Computed values

[LDA] InGaAlP3 (Imm2): volume = 21.6 Å³ per atom
[LDA] RbGaF4 (I-4m2): volume = 15.8 Å³ per atom
[PBE] aluminum orthotantalate (Cmmm): volume = 10.6 Å³ per atom [experimental value: AlTaO4 (C2/m): volume = 11.73 Å³/atom (diffraction)]
[PBE] ordered Ga0.5Al0.5N (P3m1), +1.2% uniaxial strain parallel to [1-100]: volume = 11.3 Å³ per atom
[MACE-MPA-0 (machine-learned potential)] Ge2Sb2Se5 (Cm), biaxially strained by +0.8% in the (010) plane: volume = 28.6 Å³ per atom
[PBE] L10 TiGa (P4/mmm), +1.2% uniaxial strain along [001]: volume = 15.8 Å³ per atom
[PBE] ordered Ge0.25Si0.75 (P-4m2), biaxially strained by -3% in the (001) plane: volume = 20.3 Å³ per atom
[r2SCAN] hexagonal La2O3 (P-3m1): volume = 16.4 Å³ per atom [experimental value: La2O3 (Ia-3): volume = 18.62 Å³/atom (diffraction)]